First-principles data

BLYP gives Ca2MgSi2O7 (P-421m) a lattice constant a of 7.951 Å and a lattice constant c of 5.096 Å. Measurements on it find a = 7.835, c = 5.009 Å (300 K, diffraction). r2SCAN0 gives In4Te3 (Pnnm) a lattice constant a of 12.928 Å, a lattice constant b of 16.294 Å and a lattice constant c of 4.405 Å. When it is measured, a = 12.749 Å (single crystal, single-crystal X-ray diffraction, on the paper's own axes). revPBE+D3 predicts that In2Te3 (No. 44) has a lattice constant a of 4.333 Å, a lattice constant b of 13.037 Å and a lattice constant c of 6.114 Å. r2SCAN0 gives K3SmGa3B12S12I (No. 182) a lattice constant a of 12.882 Å and a lattice constant c of 9.307 Å. As measured, K3SmGa3B12S12I (P6322) has a = 12.921, c = 9.318 Å (293 K, diffraction).